B3LYP gives Ruddlesden-Popper Ba2ZrO4 (space group I4/mmm) (at 3 GPa) a calculated band gap of 5.0 eV. DFT (r2SCAN) predicts that BaMg3Se4 (space group P6_3/mmc) has a lowest optical phonon at the zone centre (negative if imaginary) of 31.63 cm⁻¹, a mean electronic relative permittivity of 5.867, a long-wavelength refractive index (mean over directions) of 2.422 and a birefringence (extraordinary less ordinary index) of 0.102. In experiments on unstrained YNbO4 (C2/c), the band gap is 4.4 eV (transmittance). DFT (r2SCAN) predicts that tetragonal YNbO4 (space group I4_1/a) (uniaxially strained by -1.5% along [001]) has a calculated band gap of 4.3 eV. DFT (LDA) predicts that CsZn2 (space group Imma) (in the CsHg2 lattice) has a density of states within about 0.2 eV of the Fermi level of 0.539 states/eV per atom. DFT (r2SCAN) gives CsRbIn2I4 (space group C2) a density of 3.993 g/cm³, a mean distance to the nearest neighbour of 3.362 Å, a lattice constant a of 10.77 Å, a lattice constant b of 10.20 Å, a lattice constant c of 8.784 Å and a β of the conventional cell of 124.5 °. SCAN gives TiNbRu3Al (space group Amm2) a density of states within about 0.2 eV of the Fermi level of 0.158 states/eV per atom. MACE-MPA-0 (machine-learned potential) predicts that RbErTe2 (space group R-3m) has a volume of 37 Å³ per atom. DFT (r2SCAN) gives Rb2Na2MgZn3As4 (space group Fmm2) a lowest optical phonon at the zone centre (negative if imaginary) of 69.31 cm⁻¹.